rhombohedral Ga13P2 (R-3m) / SCAN (remark: doubtful: it includes the strain energy of another functional's geometry) / E_f: 0.06 eV atom⁻¹
cubic ReNi7 (Fm-3m) / HSE06 (remark: doubtful: it includes the strain energy of another functional's geometry) / E_f: 0.10 eV atom⁻¹
monoclinic RbAsH4 (C2) / RPA@r²SCAN (remark: doubtful: it includes the strain energy of another functional's geometry) / E_f: 0.04 eV atom⁻¹
ScAgSn2Se4 (P1) / BLYP (remark: doubtful: it includes the strain energy of another functional's geometry) / E_f: -0.75 eV atom⁻¹
orthorhombic perovskite CdTiO3 (Pnma) / MACE-MPA-0 (machine-learned potential) / E_f: -2.38 eV atom⁻¹ [expt.: CdTiO3 (R-3): formation enthalpy -1231 kJ/mol (298 K, Barin's thermochemical tables)]
ZrSc2Ti3Sn3 (Amm2) / BEEF-vdW / E_f: -0.37 eV atom⁻¹
orthorhombic La3Ag2NiGa2Sn (Imm2) / r²SCAN+rVV10 / E_f: -0.53 eV atom⁻¹
TaPt (Pm-3m) / PBEsol / E_f: -0.30 eV atom⁻¹
tetragonal SrCu2GeS4 (I-42m) / rSCAN / E_f: -0.90 eV atom⁻¹
tetragonal ordered Mg0.5Hg0.5SnSb2 (I-4) / AM05 (remark: doubtful: it includes the strain energy of another functional's geometry) / E_f: -0.04 eV atom⁻¹
rhombohedral Ga7As3Bi4 (R3m) / PBEsol / E_f: -0.04 eV atom⁻¹
Hf2Al2NbN5 (R-3m) / r²SCAN+SOC / E_f: -1.44 eV atom⁻¹
rhombohedral CsIF2 (R-3m) / PET-MAD-S 1.6 (machine-learned potential) / E_f: -2.10 eV atom⁻¹
orthorhombic Ce2CoIr3B4C2 (C222) / PBEsol / E_f: -0.57 eV atom⁻¹
trigonal Mg6S2SeTe3 (P3m1) / r2SCAN / E_f: -1.27 eV atom⁻¹
monoclinic CoAlCl6 (C2/c) / rev-vdW-DF2 / E_f: -1.26 eV atom⁻¹